Computed values

[rev-vdW-DF2] Hf₃C₂N (space group Immm, #71), neutral vacant N site (VN), cell size N_atoms = 30: electronic DOS in a window of about ±0.4 eV centered on the Fermi energy = 0.189 states/eV per atom
[rev-vdW-DF2] W₃Ge₂Si₄ (space group Fmm2, #42): electronic DOS in a window of about ±0.2 eV centered on the Fermi energy = 0.142 states/eV per atom
[DFT (PBEsol)] SrBi₂O₆ (space group P3̄1m, #162), substitutional N on the O site (NO), 1 out of 18: net μ_spin per cell = 0.999 μ_B
[DFT (PBE)] Ca₂SeSO₆ (space group Pmn2₁, #31): formation energy per atom = -2.00 eV per atom
[PBE0] Ga₆AsP₃N₂ (space group P1, #1): calculated energy gap = 3.03 eV
[PET-OMat-S (machine-learned potential)] Ni₄GeSi (space group Pmn2₁, #31): formation energy per atom = -0.42 eV per atom
[DFT (PBEsol)] V2W3 (space group C2/m): electronic DOS in a window of about ±0.2 eV centered on the Fermi energy = 0.644 states/eV per atom
[DFT (r2SCAN)] low cristobalite (SiO₂), (001) slab, 5.3 Å slab (remark: doubtful: it includes the strain energy of another functional's geometry): surface energy = 2.14 J/m2 [experimental value: SiO2 (phase not stated): mean surface energy = 0.287 J/m²]
[DFT (PBE)] TaC (space group P6₃mc, #186), neutral vacant C site (VC) (site 1 of 2), 32-atom supercell, Ta-rich conditions: formation enthalpy = 1.21 eV
[HSE06@PBE] beta-AlGaO₃, (100) slab, 11.8 Å slab: calculated energy gap = 5.08 eV [experimental value: AlGaO3 (alloy, R-3c): band gap = 6.45 eV (film, XPS energy-loss onset)]
[HSE06@PBE] MoSeTe (space group P3̄m1, #164), sheet, number of layers: 1 (remark: doubtful): electron affinity (EA) = 3.77 eV
[DFT (PBE)] ScGaInAlO₆ (space group Cm, #8): volume per atom = 12.3 A^3/atom
[DFT-LDA] rutile VO₂ (space group P4₂/mnm, #136), neutral vacant O site (Va_O), cell size N_atoms = 24 (remark: doubtful): net μ_spin per cell = 2.343 μ_B
[WC] AuAg (space group R3̄m, #166), (101̄0) slab, 6.8 Å slab: electronic DOS in a window of about ±0.2 eV centered on the Fermi energy = 0.336 states/eV per atom
[HSE06@PBE] open-framework Si (Si24) (space group Cmcm, #63), (001) slab, hydrogen-terminated film, 19.1 Å thick: calculated energy gap = 1.10 eV [experimental value: bulk Si (Si24, orthorhombic, Cmcm): band gap = 1.3 eV (direct, approximate value)]
[DFT (PBEsol)] KNaInAl (space group I4̄m2, #119): volume per atom = 25.5 A^3/atom
[DFT (r2SCAN)] GeSi₇ (space group Amm2, #38), substitutional Bi on the Ge site (BiGe), 1 out of 4: length of lattice vector a = 3.889 angstrom, b-axis length = 7.778 angstrom, lattice parameter c = 10.99 angstrom, mean dopant-site bond length (CN = 4) = 2.634 angstrom, per-atom volume change ΔV/V0 = 1.843 %
[DFT (PBEsol)] LaYSc₂O₆ (space group R3, #146), neutral O interstitial (Oᵢ), 30 atoms per supercell, pure elements as reference: formation enthalpy = 0.35 eV
[DFT-LDA] 2H-SiGe: length of lattice vector a = 3.875 angstrom, lattice parameter c = 6.403 angstrom
[DFT (PBE)] tetragonal WSi₂, (001) slab, 3.9 Å slab (remark: doubtful: it includes the strain energy of another functional's geometry): surface energy = 2.39 J/m2
[revPBE+D3(BJ)] NiAs-type AlAs (space group P6₃/mmc, #194), neutral vacant Al site (VAl), cell size N_atoms = 72 (remark: doubtful): electronic DOS in a window of about ±0.4 eV centered on the Fermi energy = 0.281 states/eV per atom
[GFN1-xTB (tight binding)] InGa₃As₄ (space group P4̄m2, #115): volume per atom = 24.3 A^3/atom
[DFT (PBE)] InGa₄N₅ (space group R3m, #160), substitutional Si on the Ga site (SiGa) (site 2 of 4), 1 out of 12: calculated ε(lowest unoccupied) − ε(highest occupied) = 0.000 eV
[vdW-DF-C09] InN, (101̄0) slab, 9.2 Å slab: IP = 5.13 eV
[DFT (PBEsol)] Pd (space group Fm-3m): length of lattice vector a = 3.882 angstrom, mass density = 12.08 g/cm^3, mean nearest-neighbor separation = 2.745 angstrom, shortest interatomic distance = 2.745 angstrom [experimental value: a = 3.88 Å, density = 12 g/cm³ (cubic, 293 K)]
[TPSS] In₃PAs₂ (space group C222₁, #20), (110) slab, 5.7 Å slab: IP = 4.71 eV
[DFT (PBEsol)] WGeSi (space group Amm2, #38): length of lattice vector a = 3.253 angstrom, b-axis length = 6.514 angstrom, lattice parameter c = 16.01 angstrom
[MACE-MPA-0+D3(BJ) (machine-learned potential)] Y3InN4 (space group R-3m), Sn substituting for Y (site 1 of 2), 1 in 12: energy of substitution = 4.60 eV
[MACE-MPA-0 (machine-learned potential)] NbNiSi (space group F4̄3m, #216), substitutional Mn on the Nb site (MnNb), 1 out of 8: energy of substitution = 0.02 eV
[DFT (PBEsol)] AlCu (space group R3̄m, #166), substitutional Sn on the Al site (SnAl), 1 out of 16: energy of substitution = 0.89 eV
[DFT (PBE)] Ir2SbAsS2 (space group P21) (remark: doubtful: it includes the strain energy of another functional's geometry): formation energy per atom = -0.44 eV per atom
[PBE+D3] Al₄TeSe₂S (space group P3m1, #156), substitutional I on the Se site (ISe) (site 1 of 2), 1 out of 8 (remark: doubtful: the moment doesn't fit the electron count, so bands are partly filled on this k-mesh): net μ_spin per cell = 0.781 μ_B, largest local spin magnetic moment μ_spin = 0.035 μ_B